DFT results

We ran r2SCAN+U on Ni$_2$O$_7$Tl$_2$ (space group Imma, No. 74) and found that its volume is 10.6 Å³/atom.
When Hg$_2$MnTe$_3$ (space group Imm2, No. 44) is calculated with DFT (r2SCAN), the volume is 33.9 Å³/atom.
We ran r2SCAN+rVV10 on C$_{18}$P$_4$Y$_5$ (space group P321, No. 150) and found that its volume is 13.4 Å³/atom.
When LiO$_6$VWY (space group P2$_1$, No. 4) is calculated with r2SCAN+U, the volume is 11.3 Å³/atom.
We ran r2SCAN+rVV10 on PbS$_4$Sr$_3$ (space group I4/mmm, No. 139) and found that its volume is 27.0 Å³/atom.
We ran DFT (r2SCAN) on InRhSm (space group P$\bar{6}$2m, No. 189) and found that its volume is 21.8 Å³/atom. In experiments on it, the volume is 21.57 Å³/atom (diffraction).
We ran hybrid DFT (HSE06) on GeSiB39As39 (space group Pmm2) and found that its volume is 13.8 Å³/atom.
When CoPaRe (space group Imma, No. 74) is calculated with DFT (r2SCAN), the volume is 16.8 Å³/atom.